Simulation summary

Q: What does rev-vdW-DF2 give for orthorhombic C3GeSi4 (Pmm2, No. 25) (+2% equibiaxial strain in (001))?
A: The atomic volume is 12.8 A^3/atom.

Task: estimate the r²SCAN+D3(BJ) result for monoclinic GeHf2S4Se2 (Cm, No. 8).
Answer: atomic volume 23.3 A^3/atom

Task: estimate the PET-OMat-S (machine-learned potential) result for ErCu4Zn (F-43m).
Answer: atomic volume 14.6 A^3/atom

Q: What does LDA give for orthorhombic AlFe (Cmcm, No. 63)?
A: The atomic volume is 11.9 A^3/atom.
As measured, AlFe (Pm-3m) has a volume of 12.32 Å³/atom (diffraction).

Q: What does Stillinger-Weber (force field) give for monoclinic CdSe3TeZn3 (Pm, No. 6)?
A: The atomic volume is 25.4 A^3/atom.

Q: What does HSE06 give for trigonal Al3Co2 (P-3m1, No. 164)?
A: The atomic volume is 13.2 A^3/atom.

Q: What does r2SCAN give for tetragonal GaH5K2 (P4/mmm, No. 123)?
A: The atomic volume is 15.3 A^3/atom.

Q: What does PBEsol give for tetragonal CLaMo2Si2 (P4/mmm, No. 123) (uniaxial [110] strain of +1.6%)?
A: The atomic volume is 16.1 A^3/atom.

Q: What does PBEsol give for tetragonal AlAs2B (P-4m2, No. 115)?
A: The atomic volume is 18.0 A^3/atom.

Task: estimate the PBEsol result for Cu3Au-type Ni3Sn.
Answer: atomic volume 12.4 A^3/atom
Experimentally, it has a volume of 13.03 Å³/atom (diffraction).

Task: estimate the PET-OMat-S (machine-learned potential) result for tetragonal AgPd5S (P4/mmm, No. 123).
Answer: atomic volume 15.8 A^3/atom

Q: What does MACE-MPA-0 (machine-learned potential) give for trigonal NTaV (P31m, No. 157)?
A: The atomic volume is 12.1 A^3/atom.

Q: What does AM05 give for rhombohedral Al3NiW2 (R-3m, No. 166)?
A: The atomic volume is 13.5 A^3/atom.

Q: What does HSE06 give for rhombohedral Mg3Se2Te2Zn (R3m, No. 160)?
A: The atomic volume is 28.8 A^3/atom.

Task: estimate the MACE-MPA-0 (machine-learned potential) result for monoclinic ClH2LuO2 (P21/m, No. 11).
Answer: atomic volume 11.4 A^3/atom
Experiment gives it a volume of 11.46 Å³/atom (140 K, diffraction).

Task: estimate the LDA result for hexagonal AlMoNi (P-6m2, No. 187).
Answer: atomic volume 13.0 A^3/atom

Task: estimate the r2SCAN result for Ag2InGaSe4 (I-42m).
Answer: atomic volume 26.4 A^3/atom

Task: estimate the r2SCAN result for trigonal Be2Cd3HgTe6 (P3m1, No. 156).
Answer: atomic volume 31.0 A^3/atom

Task: estimate the r²SCAN+D4 result for trigonal BeCd3S3Se (P3m1, No. 156) (at 1 GPa).
Answer: atomic volume 22.7 A^3/atom

Q: What does PBEsol give for tetragonal CdPb4S3Se2 (I4mm, No. 107)?
A: The atomic volume is 25.7 A^3/atom.

Task: estimate the HSE06 result for trigonal Ca2HN (P-3m1, No. 164).
Answer: atomic volume 16.3 A^3/atom
Experiment gives Ca2HN (Fd-3m) a volume of 16.28 Å³/atom (293 K, diffraction).

Task: estimate the HISS result for SrCaAl4Pt2Pb2 (Amm2).
Answer: atomic volume 22.1 A^3/atom

Q: What does r²SCAN+D3(BJ) give for ZrVI6 (P-31m) (at 4 GPa) (remark: not the ground state)?
A: The atomic volume is 31.9 A^3/atom.

Q: What does optB88-vdW give for rhombohedral O9Se4 (R-3, No. 148)?
A: The atomic volume is 12.7 A^3/atom.

Q: What does PET-OMat-S (machine-learned potential) give for cubic AgBaCuSr (F-43m, No. 216)?
A: The atomic volume is 31.2 A^3/atom.

Q: What does r²SCAN+SOC give for MgCuLa (P-62m)?
A: The atomic volume is 24.8 A^3/atom.

Task: estimate the PBEsol result for cubic Ga3MgO (Pm-3m, No. 221).
Answer: atomic volume 17.3 A^3/atom

Task: estimate the PBEsol result for monoclinic PbS2Se2Si (C2, No. 5).
Answer: atomic volume 27.0 A^3/atom

Task: estimate the r2SCAN result for ZnTe (P63mc).
Answer: atomic volume 28.6 A^3/atom
Experiment gives ZnTe (F-43m) a volume of 28.22 Å³/atom (diffraction).

Q: What does PET-OMAD-S (machine-learned potential) give for tetragonal CdIn2S4 (I4/m, No. 87)?
A: The atomic volume is 25.1 A^3/atom.
Experimentally, CdIn2S4 (Fd-3m) has a volume of 22.48 Å³/atom (diffraction).

Task: estimate the vdW-DF3-opt2 result for Au (R-3m).
Answer: atomic volume 17.5 A^3/atom
Measurements on Au (Fm-3m) find a volume of 16.88 Å³/atom (293 K, diffraction).

Task: estimate the MACE-MPA-0 (machine-learned potential) result for Cu10InSn (C2/m).
Answer: atomic volume 13.6 A^3/atom